Task: estimate the PBEsol result for ordered Ga0.5In0.5N (I-42d, No. 122) (remark: without LO-TO splitting).
Answer: highest-frequency Γ mode without LO–TO splitting 631 cm-1

Q: What does PBEsol give for ZrTaCN (P4/mmm, No. 123)?
A: The lowest Γ-point phonon frequency excluding acoustic modes (imaginary reported as negative) is 179.3 cm-1.

Task: estimate the PET-MAD-S 1.6 (machine-learned potential) result for Ga2AlN3 (I-4m2, No. 119) (+1% biaxial strain in the (001) plane).
Answer: strain energy Es 1.869 meV per atom and half-trace of the in-plane stress tensor (compression negative) 2.678 GPa

Q: What does WC give for ScNiSb (F-43m) (on the lattice of LuNiSb) (remark: doubtful: the gap is so narrow that the bands may be inverted)?
A: The conduction-band effective mass is 0.85 m_0.

Q: What does LDA give for zinc-blende silicon carbide (+4.5% biaxial strain in the (110) plane)?
A: The cell volume per atom is 10.9 A^3/atom.
When unstrained SiC (F-43m) is measured, the volume is 10.35 Å³/atom (diffraction).

Task: estimate the r2SCAN result for ordered HgSe0.5S0.5 (P-4m2, No. 115) (remark: doubtful: it includes the strain energy of another functional's geometry).
Answer: HgS–HgSe mixing energy (F-43m endmembers as reference) 4.914 meV per atom

Task: estimate the r2SCAN result for rock-salt HfN (Fm-3m) (-0.8% uniaxial strain along [110]).
Answer: cell volume per atom 11.5 A^3/atom
Measurements on unstrained HfN (Fm-3m) find a volume of 11.53 Å³/atom (diffraction).

Task: estimate the optB88-vdW result for NiAgCu2 (I4/mmm).
Answer: average Fermi velocity 5.710 10⁵ m/s

Task: estimate the PET-OMAD-S (machine-learned potential) result for 4H-silver (P6_3/mmc, No. 194).
Answer: single-crystal elastic constant C44 38.19 GPa, νH 0.326, longitudinal sound velocity vl (polycrystalline) 3.998 km/s, isotropic aggregate VS 2.031 km/s and elastic Debye temperature θD 265.5 K
Experiment gives Ag (Fm-3m) a longitudinal speed of sound of 3.7 km/s, a transverse speed of sound of 1610 m/s (298 K) and a Debye temperature of 225 K (bulk). Experiment gives Ag (fcc, Fm-3m) a Poisson's ratio of 0.38.

Task: estimate the PBEsol result for hexagonal zinc sulphide (+1.5% biaxial strain in the (0001) plane).
Answer: lowest Γ-point phonon frequency excluding acoustic modes (imaginary reported as negative) 68.92 cm-1

Q: What does PBEsol give for HfNiSi (F-43m) (remark: without LO-TO splitting)?
A: The highest-frequency Γ mode without LO–TO splitting is 311 cm-1.

Task: estimate the r2SCAN result for ordered Ge0.5Si0.5C (P-4m2, No. 115).
Answer: cell volume per atom 11.1 A^3/atom

Task: estimate the BLYP result for Mg2SiO4 (magnesium orthosilicate) (Fd-3m, No. 227) (at 7.5 GPa).
Answer: conduction-band effective mass 0.42 m_0

Q: What does PBEsol give for TaGa3 (I4/mmm) (on the lattice of TaAl3)?
A: The single-crystal elastic constant C33 is 267.9 GPa, the single-crystal elastic constant C44 is 77.55 GPa, the c-axis unscreened plasma energy is 2.473 eV, the direction-averaged ρλ is 31.88 10⁻¹⁶ Ω m², the out-of-plane (c-axis) ρλ product is 33.84 10⁻¹⁶ Ω m² and the νH is 0.241.

Task: estimate the r2SCAN result for cubic rhenium trioxide (Pm-3m, No. 221).
Answer: N(E) within ~0.2 eV of EF 0.213 states/eV per atom and average Fermi velocity 8.926 10⁵ m/s

Q: What does PBEsol give for rock-salt boron nitride?
A: The calculated bandgap is 1.28 eV.
In the lab, BN (hexagonal layered, P63/mmc) shows a band gap of 6.08 eV (two-photon excitation spectroscopy).

Q: What does PBEsol give for Pd3Pb (Pm-3m)?
A: The B0 is 160 GPa.

Q: What does PBE give for tetragonal barium peroxide (+2.4% biaxial strain in the (001) plane, other dimensions held)?
A: The strain energy Es is 9.652 meV per atom and the half-trace of the in-plane stress tensor (compression negative) is 3.710 GPa.

Q: What does PET-OMat-S (machine-learned potential) give for NbZr3N4 (P4/mmm, No. 123)?
A: The ΔHf is -1.60 eV/atom.

Q: What does LAK give for AlN (aluminum nitride)?
A: The cell volume per atom is 10.5 A^3/atom.
Experiment gives it a volume of 10.43 Å³/atom (diffraction).

Q: What does PBE give for antiperovskite MgCNi3?
A: The cell volume per atom is 11.2 A^3/atom.

Q: What does LDA give for CuAgIn2Te4 (I-4, No. 82)?
A: The cell volume per atom is 30.0 A^3/atom.

Q: What does PET-OMAD-S (machine-learned potential) give for β1-NiZn?
A: The cell volume per atom is 11.5 A^3/atom.
As measured, NiZn (P4/mmm) has a volume of 12.19 Å³/atom (diffraction).

Task: estimate the PBEsol result for MgBe2N2 (P-3m1, No. 164) (-0.5% uniaxial strain along [0001]).
Answer: cell volume per atom 7.6 A^3/atom
When unstrained MgBe2N2 (P-3m1) is measured, the volume is 7.70 Å³/atom (diffraction).